## Ti2VAu (Ama2)
r2SCAN meta-GGA results
electronic DOS in a window of about ±0.2 eV centered on the Fermi energy: 0.788 states/eV per atom
relative energy E_rel (reference: P42/mmc structure): -12.78 meV/atom

## NiAuCu3In (P3m1, No. 156)
PET-OMat-S (machine-learned potential) results
volume: 14 Å³ per atom

## Ba3As2S8 (P-3m1, No. 164), ε_biax = +1.5% in the (0001) plane
r2SCAN meta-GGA results
electron band mass: 0.43 m₀

## S (P21/c, No. 14)
GW (G₀W₀@PBEsol) results
calculated lowest direct band-gap energy E_dir: 3.532 eV

## Mg3Pt3Zn2 (Immm), +1.5% biaxial strain in the (001) plane
TASK results
electronic DOS in a window of about ±0.2 eV centered on the Fermi energy: 0.228 states/eV per atom

## CrCo7 (P4/mmm, No. 123)
DFT (PBEsol) results
remark: doubtful
crystal density: 9.328 g/cm^3
mean distance to the closest neighbouring atom: 2.442 Å
unit-cell edge length a: 4.900 Å
cell parameter along the c axis: 3.444 Å
average of the 12 shortest interatomic distances from the Co site: 2.445 Å

## Ti3CrN4 (R-3m)
SevenNet-0 (machine-learned potential) results
stiffness matrix element C44: 85.68 GPa
polycrystalline Poisson's ratio ν (Hill average): 0.367
isotropic aggregate V_P: 8.448 km/s
transverse wave speed c_T in a polycrystalline solid: 3.874 km/s
Debye temperature from elastic constants: 611.2 K

## Sr2CdZnO2Se2 (P3m1, No. 156)
DFT (PBEsol) results
lowest zone-center optical phonon frequency (negative if imaginary): 48.98 cm⁻¹
average high-frequency dielectric constant: 5.512
static refractive index n(0) averaged over directions: 2.348

## HgB2C8N8 (P-3m1), at 0.5 GPa
HSE06+D3 results
remark: doubtful
hole conductivity effective mass (directional harmonic mean): 3.061 m₀

## TiS (P-6m2, No. 187)
PBEsol+SOC results
calculated band gap: 0.0 eV

## HfFeCd4 (F-43m, No. 216)
BLYP results
remark: not the ground state
net magnetization: 0.2 μ_B/atom

## Sb2Te3 (R-3c, No. 167), uniaxial strain ε = +2% along [1-100]
HSE06 hybrid DFT results
strain energy E_s: -5.135 meV/atom
σ_uniaxial (tensile > 0): -0.204 GPa

## UO2Br (Cmcm, No. 63), uniaxial strain ε = +2.4% along [100]
LDA+U+SOC results
calculated band gap: 1.5 eV

## Ga2F3 (C2/m, No. 12), at p = 8 GPa
HSE06 hybrid DFT results
unit-cell edge length a: 13.56 Å
b lattice parameter: 3.920 Å
cell parameter along the c axis: 5.064 Å
crystal density: 5.033 g/cm^3
mean distance to the closest neighbouring atom: 2.010 Å
minimum first-shell distance around F: 1.920 Å

## SrCu2Se4 (I41/a, No. 88), ε_biax = +2.4% in the (001) plane
optPBE-vdW results
volume: 26 Å³ per atom

## Cd5SnS5Te (P3m1, No. 156)
r2SCAN meta-GGA results
remark: doubtful: the gap is so narrow that the bands may be inverted
hole conductivity effective mass (directional harmonic mean): 0.606 m₀

## MgTi3Fe4 (R-3m, No. 166)
r2SCAN meta-GGA results
remark: doubtful
transverse wave speed c_T in a polycrystalline solid: 3.269 km/s
Debye temperature from elastic constants: 446.5 K

## Fe3Co2Al3 (R3m, No. 160)
MACE-MPA-0 (machine-learned potential) results
formation energy per atom: -0.4 eV/atom

## BaMgAg2V2O8 (P-3, No. 147)
PBE0 results
calculated band gap: 5.1 eV

## CCl4 (I-42m, No. 121)
evGW@r2SCAN results
calculated band gap: 9.4 eV

## TiSi (Pm-3m, No. 221)
DFT (PBEsol) results
electronic DOS in a window of about ±0.2 eV centered on the Fermi energy: 1.541 states/eV per atom
mean magnitude of the group velocity on the Fermi surface: 2.575 10⁵ m/s

## TiCo5 (Cm, No. 8)
DFT (PBEsol) results
isotropic aggregate V_P: 6.221 km/s
transverse wave speed c_T in a polycrystalline solid: 3.185 km/s
Debye temperature from elastic constants: 478.6 K

## WZn12 (Im-3, No. 204)
r2SCAN meta-GGA results
volume: 15 Å³ per atom

## LaFeO3 (R-3c), spins parallel
SOGGA results
volume: 11 Å³ per atom
observed: LaFeO3 (Pnma): volume = 12.10 Å³/atom (50 K, diffraction)